Relaxed structures from a DFT study of Se on O's site in PbZrO3 (Pbam)

They can include metastable forms and reference structures, such as a clean host or a free molecule. Learned potentials proposed many of the starting structures, and made any amorphous part.

A periodic cell (O95Pb32SeZr32, charge +4), relaxed in r2SCAN:
160
Lattice="0 11.8259 -8.2202 0 -11.8259 -8.2202 -11.8314 0 -8.2202" pbc="T T T"
O -8.812 -0.054 -22.499
O -11.802 0.008 -22.26
O -10.511 -1.821 -20.556
O -10.054 3.954 -20.565
Pb -10.617 1.417 -20.45
O -5.935 -0.012 -18.874
O -11.817 -5.917 -18.713
O -8.946 0.08 -18.661
Zr -10.4 -7.374 -18.485
Zr -7.405 -4.425 -18.504
Zr -10.293 -1.492 -18.509
Zr -7.439 1.452 -18.502
Zr -10.397 4.476 -18.526
O -6.092 -2.834 -18.264
O -11.575 2.794 -18.317
O -5.664 2.768 -18.326
O -8.563 3.214 -18.295
O -9.039 -3.08 -18.244
Pb -10.584 -10.33 -16.484
Pb -7.087 -1.549 -16.451
O -4.692 -1.17 -16.466
O -10.645 -1.103 -16.452
O -1.159 1.111 -16.468
Pb -10.601 1.539 -16.476
O -9.98 4.775 -16.456
O -10.181 -6.966 -16.419
O -7.704 -4.739 -16.439
Pb -10.102 -4.442 -16.383
O -7.104 1.212 -16.442
Pb -4.686 1.539 -16.388
Pb -7.613 4.345 -16.39
O -7.73 7.069 -16.448
Pb -10.164 7.326 -16.403
O -8.643 -8.818 -14.835
O -6.105 -2.846 -14.678
O -11.685 -8.893 -14.643
O -3.177 -3.14 -14.578
O -0.223 -2.784 -14.625
O -11.653 2.837 -14.62
O -5.694 2.814 -14.552
O -2.807 3.025 -14.642
O -8.681 3.097 -14.614
O -9.146 8.637 -14.549
Zr -10.115 -7.605 -14.439
Zr -7.287 -4.513 -14.447
O -9.081 -3.095 -14.437
Zr -4.354 -1.477 -14.398
Zr -10.368 -1.432 -14.447
Zr -7.485 1.452 -14.394
Zr -1.493 1.461 -14.395
Zr -10.388 4.421 -14.386
Zr -4.461 4.496 -14.405
Zr -7.334 7.407 -14.389
Zr -10.279 10.355 -14.378
O -5.814 -5.863 -14.295
O -2.931 -0.024 -14.273
O -11.697 6.022 -14.301
O -8.909 0.003 -14.231
O -5.854 5.977 -14.221
O -5.92 -0.013 -14.06
O -2.776 5.817 -14.116
O -2.895 -5.951 -13.999
O -8.971 -5.859 -14.028
O -8.817 5.887 -13.997
Se -11.602 -5.41 -12.956
Pb -4.768 1.544 -12.465
Pb -4.111 -4.453 -12.401
Pb -1.16 -1.458 -12.371
Pb -7.035 -1.394 -12.405
Pb -7.699 4.46 -12.371
Pb -10.081 7.361 -12.446
O -4.673 9.954 -12.35
O -7.292 -9.95 -12.348
O -4.261 -7.759 -12.338
Pb -1.768 -7.384 -12.285
O -7.417 -4.082 -12.342
O -1.614 -4.063 -12.343
Pb -9.58 -3.984 -12.291
O -10.542 -1.965 -12.342
O -4.61 -1.825 -12.342
Pb -10.646 1.524 -12.31
O -7.246 1.795 -12.331
O -1.363 1.796 -12.332
O -10.178 4.092 -12.335
O -4.268 4.088 -12.331
Pb -1.89 4.297 -12.277
O -7.453 7.748 -12.334
Pb -7.101 10.309 -12.327
Pb -4.685 -10.357 -12.203
Pb -7.646 -7.436 -12.142
Pb -4.406 7.336 -12.091
O -8.952 -5.786 -10.753
O -2.947 5.925 -10.704
O -2.978 -5.881 -10.649
O -5.965 -0.049 -10.639
O -0.026 -0.018 -10.628
O -8.816 5.862 -10.633
O -5.818 6.019 -10.473
O -5.942 -5.975 -10.368
O -2.957 0.01 -10.376
O -8.982 0.062 -10.414
Zr -1.53 -10.357 -10.286
Zr -4.446 -7.415 -10.277
Zr -1.391 -4.443 -10.319
O -9.04 -3.076 -10.279
Zr -4.375 -1.443 -10.3
Zr -7.466 1.431 -10.288
Zr -1.525 1.457 -10.282
Zr -4.468 4.456 -10.251
Zr -4.378 10.347 -10.303
Zr -7.288 -4.483 -10.206
Zr -10.368 -1.441 -10.244
Zr -1.447 7.35 -10.151
O -3.155 8.67 -10.246
O -11.594 2.763 -10.087
O -2.739 3.136 -10.054
O -0.085 5.812 -10.108
O -2.727 -8.72 -10.032
O -3.115 -3.068 -10.005
O -6.001 -2.933 -9.955
O -0.17 -2.815 -10.047
O -5.796 2.906 -9.977
O -0.191 8.957 -10
O -8.704 3.065 -9.948
Pb -4.319 -4.391 -8.462
Pb -1.258 -1.453 -8.362
Pb -7.473 4.302 -8.381
O -1.673 -4.815 -8.264
Pb -7.139 -1.492 -8.274
Pb -4.685 1.521 -8.25
O -4.15 -7.086 -8.23
O -10.655 -1.16 -8.231
O -4.771 -1.103 -8.228
O -7.057 1.065 -8.239
O -1.139 1.158 -8.216
Pb -1.689 4.38 -8.219
O -4.117 4.835 -8.231
O -1.836 7.079 -8.187
Pb -4.256 7.393 -8.154
Pb -1.234 10.3 -8.168
Pb -1.73 -7.468 -8.145
O -3.282 -3.098 -6.471
O -0.288 -2.762 -6.487
O -5.775 2.875 -6.515
O -2.807 3.044 -6.451
Zr -1.714 -4.245 -6.365
O -6.196 -2.734 -6.43
Zr -4.443 -1.41 -6.167
Zr -7.372 1.403 -6.156
Zr -1.542 1.473 -6.157
Zr -4.455 4.395 -6.164
Zr -1.417 7.377 -6.146
O -2.912 -0.055 -5.993
O -5.864 0.058 -5.767
O -0.003 -0.019 -5.688
O -1.176 -4.403 -4.194
Pb -1.208 -1.398 -4.143
O -1.353 1.857 -4.118
O -0.042 -0.067 -2.53
O -2.978 0.014 -2.296

A periodic cell (O47Pb16SeZr16, charge +4), relaxed in r2SCAN with forces of up to 0.24 eV/Å left:
80
Lattice="-5.9157 0 8.2202 5.9157 0 8.2202 0 11.8259 0" pbc="T T T"
O -0.418 9.259 1.812
O 0.096 2.855 1.905
O 0.034 0.03 2.511
Se 0.794 6.584 2.861
Pb -1.26 10.43 3.915
O -1.2 7.399 3.981
O -1.379 1.808 4.125
O 1.844 4.011 4.115
Pb -1.829 4.358 4.117
O 1.459 9.922 4.098
Pb 1.167 1.424 4.177
Pb 1.896 7.887 4.765
O -0.109 11.707 5.734
O -3.09 6.034 5.807
O 2.633 6.248 6.044
Zr -1.435 7.328 6.046
O -3.132 0.167 6.08
O 2.798 0.182 6.064
Zr 1.445 4.402 6.101
Zr -4.33 10.301 6.102
Zr -1.541 1.451 6.167
Zr 4.388 1.471 6.177
O -0.201 5.632 6.187
O 0.266 8.565 6.23
O -2.661 3.21 6.313
O 2.975 8.96 6.341
Zr 1.469 10.501 6.284
O 0.278 2.726 6.359
O 3.325 3.28 6.364
O -2.866 8.88 6.374
Pb -1.48 4.449 8.024
Pb -4.658 1.343 8.093
Pb 1.515 7.242 8.132
Pb -4.089 7.366 8.078
Pb 4.674 10.386 8.061
O -1.15 1.127 8.201
O 4.75 1.169 8.226
O -4.289 4.685 8.223
O 1.73 4.685 8.209
O -1.709 6.989 8.189
O 4.314 7.029 8.24
O -4.77 10.705 8.163
O 1.121 10.669 8.246
Pb 1.239 1.575 8.267
Pb 4.183 4.352 8.32
Pb -1.46 10.328 8.411
O -3.11 8.828 9.819
O -2.66 3.076 10.034
O 0.166 2.801 10.053
O 3.095 3.055 10.058
O 2.616 8.703 10.101
O -0.286 8.984 10.123
Zr -4.297 4.099 10.213
Zr 4.226 7.608 10.193
Zr -4.45 10.321 10.218
O -2.941 11.753 10.219
Zr -1.496 1.396 10.255
Zr 4.379 1.465 10.29
Zr 1.396 4.404 10.265
Zr -1.527 7.423 10.259
Zr 1.473 10.402 10.293
O -0.039 5.951 10.446
O -3.437 6.121 10.387
O 3.031 11.717 10.444
O 2.934 5.937 10.563
O -0.037 11.796 10.662
Pb 1.487 7.137 12.206
O -1.389 1.837 12.327
O 1.633 4.135 12.314
O -1.861 7.634 12.336
O 1.295 10.018 12.329
Pb 1.202 1.496 12.426
Pb -1.654 4.218 12.424
Pb -1.173 10.349 12.373
O -0.098 5.795 14.123
O -0.105 11.754 14.062
Zr 1.443 4.406 14.422
O 0.279 2.711 14.468
Zr -1.333 7.347 14.46
O -0.038 8.88 14.55

A periodic cell (O95Pb32SeZr32, charge +4), relaxed in r2SCAN with forces of up to 0.11 eV/Å left:
160
Lattice="0 11.8259 -8.2202 0 -11.8259 -8.2202 -11.8314 0 -8.2202" pbc="T T T"
O -8.841 0.002 -22.487
O -10.479 -1.789 -20.556
O -10.012 3.969 -20.543
Pb -10.626 1.34 -20.416
O -5.964 -0.036 -18.869
O -8.988 0.133 -18.678
Zr -10.418 -7.383 -18.489
Zr -10.295 -1.479 -18.505
Zr -7.425 1.435 -18.491
Zr -10.427 4.412 -18.516
O -11.61 8.632 -18.451
O -11.532 2.698 -18.353
O -6.025 -2.877 -18.254
O -5.645 2.754 -18.323
O -8.51 3.242 -18.318
O -8.945 -2.99 -18.211
Pb -10.055 -4.392 -16.59
Pb -10.645 -10.316 -16.499
Pb -7.114 -1.552 -16.478
O -4.706 -1.175 -16.47
O -10.664 -1.039 -16.466
O -1.159 1.11 -16.466
O -10.053 4.678 -16.457
O -7.638 7.076 -16.453
O -10.099 -7.2 -16.422
O -7.686 -4.844 -16.446
O -7.12 1.193 -16.449
Pb -10.59 1.515 -16.426
Pb -4.678 1.484 -16.417
Pb -7.626 4.347 -16.384
Pb -10.088 7.351 -16.353
Pb -1.343 -1.417 -16.216
O -9.023 -2.995 -14.833
O -8.51 -8.711 -14.651
O -3.103 -3.056 -14.712
O -2.818 3.041 -14.698
O -11.695 -9.008 -14.64
O -6.098 -2.889 -14.626
O -0.193 -2.812 -14.597
O -5.732 2.83 -14.623
O -8.676 3.1 -14.575
O -9.076 8.71 -14.595
O -11.628 2.801 -14.547
Zr -10.189 -7.746 -14.398
Zr -4.551 -7.346 -14.407
Zr -7.408 -4.384 -14.386
Zr -10.313 -1.469 -14.449
Zr -4.395 -1.48 -14.389
O -2.895 -0.084 -14.386
Zr -7.457 1.462 -14.39
Zr -1.542 1.478 -14.362
Zr -10.4 4.437 -14.39
Zr -4.461 4.425 -14.41
Zr -7.315 7.393 -14.399
Zr -10.27 10.366 -14.377
O -6.105 -5.983 -14.286
O -11.816 5.93 -14.288
O -9.339 -5.727 -14.239
O -8.911 0.028 -14.212
O -5.818 5.995 -14.172
O -3.033 -5.843 -14.08
O -0.028 -0.04 -14.069
O -8.876 5.944 -14.077
O -2.882 5.901 -14.052
O -5.929 -0.023 -14.047
O -11.813 0.036 -13.914
Se -11.014 -5.241 -13.611
Pb -1.814 -7.449 -12.399
Pb -4.085 -4.455 -12.36
Pb -1.16 -1.473 -12.375
Pb -7.103 -1.372 -12.356
Pb -10.642 1.544 -12.404
O -4.268 4.082 -12.351
Pb -4.375 7.226 -12.379
Pb -10.022 7.358 -12.412
O -7.233 -9.924 -12.338
O -4.31 -7.688 -12.345
O -7.778 -4.137 -12.332
O -1.661 -4.102 -12.348
O -10.367 -1.93 -12.347
O -4.539 -1.816 -12.345
Pb -4.754 1.527 -12.334
O -7.204 1.827 -12.335
O -1.389 1.788 -12.345
O -10.19 4.124 -12.335
Pb -7.725 4.388 -12.311
Pb -1.783 4.489 -12.269
O -7.505 7.729 -12.332
O -4.626 9.966 -12.346
Pb -7.078 10.296 -12.332
Pb -4.697 -10.326 -12.226
Pb -7.585 -7.57 -12.157
Pb -9.993 -3.987 -11.631
O -5.981 -0.064 -10.675
O -0.07 -0.054 -10.653
O -3.009 5.974 -10.75
O -3.071 -5.792 -10.576
O -8.927 5.979 -10.59
O -9.129 -5.664 -10.497
O -5.921 5.884 -10.489
O -6.025 -6.03 -10.406
O -0.073 -5.995 -10.424
O -8.933 0.11 -10.431
O -3.023 0.096 -10.39
O -0.175 5.675 -10.376
Zr -1.538 -10.353 -10.297
Zr -4.465 -7.399 -10.278
Zr -1.391 -4.447 -10.301
Zr -4.354 -1.44 -10.304
Zr -7.426 1.49 -10.271
Zr -1.538 1.496 -10.297
Zr -4.457 4.44 -10.285
Zr -7.325 7.379 -10.282
Zr -1.426 7.354 -10.345
Zr -4.346 10.332 -10.313
Zr -7.259 -4.458 -10.243
Zr -10.34 -1.301 -10.208
O -2.706 -8.661 -10.067
O -8.902 -2.912 -10.051
O -11.595 2.75 -10.077
O -5.66 2.782 -10.068
O -8.604 3.164 -10.117
O -2.678 3.202 -10.093
O -2.975 8.801 -10.096
O -3.056 -3.012 -10.001
O -5.978 -2.928 -10.027
O -0.097 -2.874 -10.038
Pb -4.213 -4.431 -8.431
Pb -1.249 -1.422 -8.36
Pb -7.125 -1.531 -8.28
Pb -7.536 4.446 -8.336
O -1.737 7.026 -8.267
Pb -1.735 -7.429 -8.224
O -4.144 -7.045 -8.237
O -1.69 -4.794 -8.222
O -10.677 -1.141 -8.223
O -4.756 -1.096 -8.23
O -7.046 1.12 -8.238
O -1.16 1.195 -8.215
Pb -4.642 1.541 -8.233
Pb -1.7 4.457 -8.214
O -4.135 4.779 -8.243
Pb -4.133 7.462 -8.241
O -5.693 2.813 -6.46
O -3.274 -3.096 -6.417
O -6.164 -2.753 -6.4
O -0.37 -2.584 -6.439
Zr -1.676 -4.212 -6.254
O -2.762 3.134 -6.333
Zr -4.442 -1.406 -6.171
Zr -7.356 1.404 -6.178
Zr -1.545 1.507 -6.174
Zr -1.423 7.379 -6.189
O -2.884 -0.064 -5.986
O -5.882 0.032 -5.746
Pb -1.23 -1.372 -4.283
O -1.249 -4.33 -4.233
O -1.363 1.872 -4.109
O -0.078 -0.089 -2.48
O -3.047 0.097 -2.246

A periodic cell (O95Pb32SeZr32, charge +6), relaxed in r2SCAN with forces of up to 0.10 eV/Å left:
160
Lattice="0 11.8259 -8.2202 0 -11.8259 -8.2202 -11.8314 0 -8.2202" pbc="T T T"
O -11.791 -0.016 -22.24
O -10.271 4.128 -20.586
O -10.466 -1.82 -20.546
Pb -10.631 1.471 -20.328
O -5.957 -0.058 -18.885
O -8.947 0.092 -18.649
Zr -7.392 -4.437 -18.48
Zr -10.257 -1.476 -18.478
Zr -7.43 1.438 -18.498
Zr -10.397 4.443 -18.491
Zr -10.38 -7.403 -18.444
O -11.583 2.742 -18.364
O -5.651 2.706 -18.374
O -8.583 3.189 -18.398
O -6.077 -2.877 -18.266
O -9 -3.035 -18.183
O -10.354 -7.04 -16.384
O -7.699 -4.812 -16.436
Pb -10.09 -4.409 -16.397
Pb -7.143 -1.572 -16.428
O -4.705 -1.168 -16.437
O -10.668 -1.106 -16.441
O -1.21 1.109 -16.416
O -7.057 1.241 -16.436
Pb -10.61 1.517 -16.416
Pb -4.669 1.564 -16.448
Pb -7.644 4.439 -16.408
O -10.044 4.663 -16.437
O -7.73 6.965 -16.435
Pb -10.097 7.423 -16.431
O -10.685 10.676 -16.435
O -8.624 -8.797 -14.729
O -9.007 -3.024 -14.68
O -6.123 -2.84 -14.616
O -0.194 -2.818 -14.588
O -11.611 2.759 -14.557
O -9.086 8.678 -14.637
O -3.209 -3.151 -14.51
O -5.565 2.711 -14.476
O -8.615 3.139 -14.508
O -2.557 3.186 -14.467
Zr -10.055 -7.549 -14.417
Zr -4.55 -7.386 -14.375
Zr -7.376 -4.452 -14.4
Zr -10.284 -1.461 -14.384
Zr -4.4 -1.476 -14.387
Zr -7.45 1.461 -14.382
Zr -10.41 4.427 -14.375
Zr -4.551 4.484 -14.378
Zr -7.351 7.39 -14.392
Zr -10.252 10.344 -14.375
O -5.936 -5.897 -14.27
O -8.872 0.025 -14.262
Zr -1.454 1.252 -14.343
O -2.729 5.692 -14.314
O -5.96 5.868 -14.28
O -8.797 11.751 -14.294
O -3.041 0.055 -14.197
O -2.967 -5.922 -14.15
O -9.107 -5.782 -14.134
O -5.947 -0.049 -13.988
O -8.91 5.911 -13.994
Pb -4.14 -4.379 -12.532
Pb -7.111 -1.45 -12.438
Pb -4.759 1.517 -12.421
Pb -10.673 1.561 -12.351
Pb -7.755 4.404 -12.388
Pb -10.03 7.356 -12.388
Pb -4.702 -10.359 -12.251
O -7.249 -9.966 -12.334
O -4.309 -7.657 -12.324
Pb -10.046 -4.424 -12.328
O -1.686 -4.161 -12.316
O -7.629 -4.122 -12.332
O -4.628 -1.899 -12.318
O -10.438 -1.82 -12.323
Pb -1.087 -1.546 -12.295
O -7.252 1.796 -12.3
O -1.333 1.77 -12.311
O -10.221 4.063 -12.305
O -4.267 4.133 -12.323
O -7.575 7.712 -12.329
O -4.611 9.913 -12.335
Pb -7.099 10.3 -12.309
Pb -7.613 -7.458 -12.082
Pb -4.191 7.507 -12.085
Pb -1.707 4.353 -11.742
O -8.998 -5.846 -10.634
O -6.032 -0.123 -10.607
O -0.023 -0.04 -10.626
O -8.99 5.953 -10.585
O -2.997 5.9 -10.514
O -6.111 -6.071 -10.383
O -0.244 -6.121 -10.371
O -2.974 -0.041 -10.379
O -0.148 5.761 -10.395
Zr -1.516 -10.411 -10.25
Zr -4.588 -7.396 -10.287
O -3.044 -5.878 -10.299
Zr -7.402 -4.434 -10.279
Zr -1.446 -4.316 -10.284
Zr -10.29 -1.484 -10.296
Zr -4.427 -1.459 -10.285
O -9.041 0.148 -10.255
Zr -7.446 1.438 -10.264
Zr -1.551 1.381 -10.276
Zr -4.549 4.443 -10.287
O -5.997 5.855 -10.333
Zr -1.419 7.397 -10.288
Zr -4.399 10.369 -10.263
O -2.701 -8.678 -10.194
O -3.178 8.674 -10.185
O -0.151 -2.804 -10.11
O -11.62 2.743 -10.055
O -2.706 3.127 -10.075
O -0.124 8.938 -10.051
O -8.988 -3.034 -9.975
O -5.778 2.83 -9.962
O -3.09 -3.059 -9.935
O -5.95 -3.034 -9.9
O -8.693 3.111 -9.937
Pb -1.718 -7.126 -8.976
Pb -4.376 -4.362 -8.455
Pb -10.522 1.386 -8.385
Pb -7.394 4.383 -8.387
O -4.215 -7.357 -8.213
O -1.493 -4.819 -8.196
Pb -7.164 -1.498 -8.249
Pb -1.197 -1.417 -8.247
O -4.766 -1.11 -8.215
O -7.04 1.081 -8.206
O -1.155 1.139 -8.218
Pb -4.685 1.509 -8.21
O -4.178 4.705 -8.215
O -1.763 7.158 -8.228
Pb -4.178 7.372 -8.188
Pb -1.167 10.232 -8.241
Pb -1.793 4.456 -8.105
O -3.215 -3.087 -6.515
O -0.02 -8.809 -6.377
Se -1.317 -7.425 -6.369
O -0.134 -2.898 -6.37
O -6.129 -2.831 -6.432
O -5.725 2.799 -6.436
O -2.743 3.106 -6.309
Zr -1.651 -4.188 -6.233
Zr -4.452 -1.432 -6.171
Zr -1.544 1.421 -6.155
Zr -1.403 7.368 -6.172
Zr -7.38 1.394 -6.142
O -2.957 -0.043 -6.006
O -0.025 5.87 -6.044
O -0.051 -0.071 -5.797
O -5.897 -0.012 -5.726
Pb -1.801 4.309 -4.297
O -1.675 -4.278 -4.167
Pb -1.158 -1.386 -4.108
O -1.315 1.793 -4.112
O -0.079 -0.079 -2.393
O -3.031 0.049 -2.261

A periodic cell (O47Pb16SeZr16, charge +6), relaxed in r2SCAN with forces of up to 0.25 eV/Å left:
80
Lattice="-5.9157 0 8.2202 5.9157 0 8.2202 0 11.8259 0" pbc="T T T"
O -0.043 8.917 1.895
O -0.049 3.115 2.046
Zr -1.467 1.316 2.111
Se -1.311 4.477 2.144
O -0.005 11.816 2.485
O 1.637 4.364 4.029
Pb 1.792 7.432 4.034
O -1.624 7.553 4.043
O -1.6 1.845 4.141
O 1.372 9.97 4.112
Pb -1.049 10.28 4.081
Pb 1.341 1.377 4.274
Pb -1.871 4.297 4.743
O -0.081 11.733 5.726
O 2.824 0.163 5.927
O -3.09 5.934 5.885
O -0.302 5.623 6.015
O 3.223 3.2 6.147
Zr 1.388 4.417 6.059
Zr -1.432 7.416 6.13
Zr -4.35 10.363 6.121
O -3.156 0.208 6.241
Zr -1.488 1.388 6.181
Zr 4.439 1.453 6.173
O 0.23 2.731 6.175
O 2.802 6.029 6.186
O -3.043 8.763 6.226
Zr 1.565 10.374 6.175
O -2.673 3.22 6.443
O 0.013 8.817 6.431
O 2.927 8.864 6.486
Pb 4.137 4.721 7.633
Pb 1.644 7.48 8.009
Pb 4.767 10.396 8.047
Pb -4.575 1.358 8.064
O -1.071 1.213 8.222
O 4.753 1.183 8.244
Pb 1.311 1.58 8.209
O 1.543 4.508 8.198
Pb -1.29 4.551 8.209
O -1.697 7.032 8.183
O 4.429 7.07 8.22
O -4.718 10.715 8.218
O 1.179 10.759 8.189
O -4.574 4.775 8.267
Pb -4.142 7.397 8.311
Pb -1.175 10.279 8.275
O 2.789 8.82 9.94
O -2.569 3.187 10.045
O -2.999 8.86 9.992
O -0.095 8.926 9.977
O 3.364 3.282 10.139
O 0.393 2.712 10.192
Zr -4.136 4.325 10.208
Zr 4.32 7.663 10.182
O 2.839 0.154 10.345
Zr -1.443 1.407 10.269
Zr 1.386 4.497 10.285
O -3.275 6.155 10.338
Zr -1.41 7.428 10.252
Zr -4.314 10.367 10.262
Zr 1.505 10.428 10.255
O -2.997 0.106 10.426
O -0.151 5.775 10.368
O 3.119 5.784 10.387
O -0.11 11.692 10.605
Pb 1.303 1.621 12.305
O -1.288 1.832 12.323
Pb -1.599 4.278 12.35
O -1.757 7.6 12.305
O 1.383 10.025 12.304
Pb -1.191 10.407 12.317
O 1.698 4.098 12.355
Pb 1.795 7.526 12.502
O -0.286 5.68 14.196
O -0.174 11.641 14.152
Zr -1.42 7.487 14.353
O 0.286 2.69 14.516
Zr 1.332 4.454 14.495
O -0.003 8.878 14.522

A periodic cell (O47Pb16SeZr16, charge +6), relaxed in r2SCAN with forces of up to 0.15 eV/Å left:
80
Lattice="-5.9157 0 8.2202 5.9157 0 8.2202 0 11.8259 0" pbc="T T T"
O 0.237 2.661 1.859
O 0.342 8.208 1.992
O -0.154 11.577 2.428
Se 0.806 6.756 2.869
O 1.561 4.394 3.994
O -1.336 7.526 3.992
Pb 1.099 1.435 4.116
O -1.348 1.796 4.096
Pb -1.857 4.272 4.13
O 1.542 9.913 4.133
Pb -1.418 10.504 4.099
Pb 2.005 7.901 4.854
O -0.122 11.699 5.71
O -3.153 6.074 5.833
O -3.057 0.112 6.01
Zr -1.454 7.362 6.022
O 2.832 0.169 6.052
Zr 4.375 1.53 6.115
Zr 1.406 4.435 6.057
O 2.664 6.228 6.117
Zr -4.332 10.337 6.132
Zr -1.545 1.494 6.188
O -2.684 3.219 6.249
O -0.242 5.661 6.159
O 0.264 2.726 6.264
O 3.224 3.256 6.253
O 0.293 8.561 6.288
O -2.854 8.903 6.306
Zr 1.485 10.539 6.264
O 3.048 8.974 6.436
Pb -1.438 4.557 8.025
Pb -4.082 7.471 8.009
Pb 4.672 10.511 7.979
Pb -4.718 1.348 8.098
O -1.178 1.184 8.196
O 4.678 1.161 8.208
Pb 1.273 1.631 8.22
Pb 4.093 4.32 8.248
O 1.627 4.576 8.2
O -4.328 4.722 8.218
O -1.667 6.997 8.195
Pb 1.353 7.397 8.177
O -4.75 10.506 8.234
O 1.162 10.709 8.228
O 4.51 6.913 8.315
Pb -1.326 10.398 8.412
O -2.849 8.997 9.907
O 2.939 9.003 9.945
O 0.02 8.734 9.999
O 0.258 2.667 10.143
O 3.149 3.103 10.102
O -2.613 3.18 10.125
Zr -4.31 4.09 10.153
Zr 4.059 7.478 10.218
O -3.128 0.134 10.317
Zr -1.499 1.425 10.257
Zr 4.342 1.44 10.262
Zr 1.342 4.421 10.256
O -3.584 6.283 10.329
Zr -1.48 7.46 10.259
Zr -4.329 10.377 10.283
Zr 1.466 10.41 10.301
O 2.829 0.089 10.517
O -0.27 5.717 10.457
O 2.753 6.009 10.521
O -0.287 11.555 10.485
Pb 1.249 1.619 12.302
O -1.282 1.774 12.315
O 1.606 4.061 12.315
O 1.281 10.053 12.331
Pb -1.608 4.383 12.358
O -1.811 7.578 12.351
Pb -1.19 10.368 12.437
Pb 1.39 7.244 12.469
O -0.122 5.763 14.011
O -0.192 11.625 14.252
Zr 1.43 4.398 14.436
O 0.243 2.72 14.525
O 0.073 8.742 14.47
Zr -1.319 7.321 14.57

A periodic cell (O95Pb32SeZr32, charge +6), relaxed in r2SCAN:
160
Lattice="0 11.8259 -8.2202 0 -11.8259 -8.2202 -11.8314 0 -8.2202" pbc="T T T"
Zr -10.267 -1.434 -22.553
O -8.979 0.141 -22.465
O -10.497 -1.706 -20.531
Pb -10.6 1.399 -20.3
O -6.029 -0.065 -18.807
O -9.038 0.188 -18.654
Zr -10.434 -7.375 -18.487
Zr -10.29 -1.461 -18.458
Zr -7.425 1.478 -18.479
Zr -10.461 4.466 -18.501
O -11.539 2.711 -18.38
O -8.594 3.26 -18.404
O -11.62 8.657 -18.401
O -5.701 2.79 -18.307
O -8.908 -2.941 -18.245
O -6.011 -2.914 -18.238
Pb -10.076 -4.395 -16.658
Pb -10.623 -10.333 -16.478
O -10.108 -7.134 -16.429
O -7.715 -4.861 -16.424
Pb -7.113 -1.529 -16.44
O -10.702 -1.216 -16.403
O -4.69 -1.177 -16.447
O -7.165 1.262 -16.43
Pb -10.593 1.533 -16.418
Pb -4.66 1.516 -16.409
Pb -7.658 4.393 -16.415
O -10.121 4.601 -16.444
O -7.624 7.032 -16.423
Pb -10.093 7.438 -16.204
Pb -1.259 -1.349 -16.116
O -8.866 -2.881 -14.816
O -2.807 3.079 -14.672
O -11.669 -9.026 -14.616
O -8.518 -8.616 -14.604
O -6.003 -2.966 -14.637
O -3.054 -3 -14.645
O -8.957 8.846 -14.646
O -11.557 -3.643 -14.47
O -11.565 2.687 -14.518
O -5.679 2.73 -14.538
O -8.63 3.181 -14.505
Zr -10.222 -7.705 -14.439
Zr -4.599 -7.313 -14.385
Zr -7.408 -4.334 -14.372
Zr -10.228 -1.429 -14.375
Zr -4.396 -1.44 -14.363
O -3.044 0.069 -14.358
Zr -7.465 1.485 -14.388
Zr -10.432 4.438 -14.39
Zr -4.527 4.441 -14.388
Zr -7.302 7.394 -14.37
O -6.188 -6.035 -14.27
O -9.589 -5.543 -14.274
Zr -1.557 1.499 -14.347
O -0.204 -0.191 -14.182
O -9.008 0.122 -14.226
O -6.018 5.819 -14.162
O -3.091 -5.832 -14.077
O -6.046 -0.1 -14.065
O -9.047 6.052 -14.116
O -3.046 5.946 -14.04
Se -11.118 -5.053 -13.52
Pb -1.806 -7.415 -12.512
Pb -4.713 -10.248 -12.354
O -10.187 -7.558 -12.386
Pb -4.094 -4.398 -12.352
Pb -4.763 1.596 -12.391
Pb -7.716 4.351 -12.355
O -7.266 -9.906 -12.324
O -4.318 -7.679 -12.329
O -7.786 -4.175 -12.3
O -1.697 -4.127 -12.327
O -10.335 -1.931 -12.314
O -4.58 -1.785 -12.311
Pb -1.161 -1.485 -12.254
Pb -7.085 -1.359 -12.301
Pb -10.653 1.641 -12.326
O -7.212 1.838 -12.321
O -1.378 1.76 -12.327
O -10.212 4.093 -12.328
O -4.287 4.053 -12.331
Pb -10.034 7.362 -12.34
O -7.529 7.717 -12.318
O -4.671 9.983 -12.321
Pb -1.832 4.435 -12.187
Pb -7.116 10.338 -12.244
Pb -7.602 -7.506 -12.139
Pb -4.441 7.318 -12.085
Pb -9.957 -3.955 -11.491
O -3.027 5.975 -10.713
O -6.034 -0.087 -10.604
O -0.078 -0.04 -10.576
O -8.985 6.024 -10.576
O -3.155 -5.713 -10.464
O -5.899 5.924 -10.486
O -6.067 -6.06 -10.394
O -0.072 -5.97 -10.435
O -9.127 -5.655 -10.42
O -8.989 0.188 -10.399
O -0.2 5.724 -10.446
Zr -1.556 -10.335 -10.275
Zr -4.478 -7.404 -10.27
Zr -1.405 -4.443 -10.265
Zr -4.379 -1.408 -10.262
O -2.938 0.028 -10.281
Zr -1.55 1.524 -10.277
Zr -7.348 7.386 -10.26
Zr -1.445 7.382 -10.305
Zr -4.378 10.381 -10.281
Zr -7.251 -4.462 -10.19
Zr -10.335 -1.263 -10.187
Zr -7.426 1.516 -10.245
Zr -4.481 4.431 -10.249
O -3.072 8.757 -10.153
O -0.135 -2.832 -10.129
O -11.579 2.724 -10.123
O -5.686 2.801 -10.074
O -8.621 3.193 -10.116
O -2.677 3.227 -10.14
O -2.749 -8.687 -10.024
O -5.922 -2.974 -9.952
O -3.046 -2.957 -9.96
O -8.859 -2.86 -9.98
Pb -4.252 -4.405 -8.518
Pb -1.305 -1.323 -8.411
Pb -7.54 4.46 -8.341
O -1.173 -10.668 -8.242
Pb -1.789 -7.459 -8.218
O -4.194 -7.094 -8.209
O -1.651 -4.77 -8.184
Pb -7.13 -1.524 -8.218
O -10.657 -1.098 -8.204
O -4.774 -1.025 -8.201
O -7.076 1.206 -8.203
O -1.175 1.183 -8.209
Pb -4.655 1.529 -8.175
O -4.171 4.731 -8.213
O -1.762 7.043 -8.243
Pb -4.159 7.524 -8.175
Pb -1.735 4.499 -8.138
O -6.037 -2.866 -6.456
O -3.006 -2.787 -6.461
O -0.031 8.852 -6.399
O -5.633 2.741 -6.323
O -2.697 3.174 -6.28
Zr -1.89 -4.324 -6.207
Zr -7.412 1.43 -6.15
Zr -1.428 7.399 -6.168
Zr -4.485 -1.392 -6.134
Zr -1.556 1.462 -6.15
O -3.108 0.145 -5.953
O -0.175 5.755 -6.037
O -0.202 -0.307 -5.833
O -6.04 -0.046 -5.748
O -1.355 -4.22 -4.201
Pb -1.347 -1.338 -4.071
O -1.314 1.798 -4.11
O -0.123 -0.128 -2.441
O -3.015 0.065 -2.287
